First-principles data

Compound; Space group; System; Functional; Result; measured
MgZr₃Cu₂NiAl₂; Amm2, no. 38; -; DFT-PBEsol; intrinsic resistivity at 300 K 73.8 μΩ cm; -
SrRhCl₆; R3̄m, no. 166; -; AM05+SOC; "electronic density of states near the Fermi level (within about 0.2 eV) 0.764 states/eV per atom; largest on-site spin moment 0.536 Bohr magnetons; maximum absolute m_orb over all atomic sites 0.191 Bohr magnetons"; -
trirutile MgTa₂O₆; -; +0.8% uniaxial strain along [110]; GLLB-SC; calculated energy band gap 5.31 eV; MgTa2O6 (P42/mnm): optical gap = 4.28 eV (at an unstated temperature, from the absorption edge in transmission, on a single crystal)
LiHfIrSn; F-43m; -; DFT (LDA); bulk modulus B0 168 GPa; -